DFT results

[PBEsol] GaAs (P42/mnm): average volume per atom = 24.0 Å^3/atom; vs experiment: GaAs (F-43m): volume = 22.59 Å³/atom (diffraction)
[MACE-MPA-0 (machine-learned potential)] Ba2SrPbPt2O6 (Cm, #8): average volume per atom = 17.2 Å^3/atom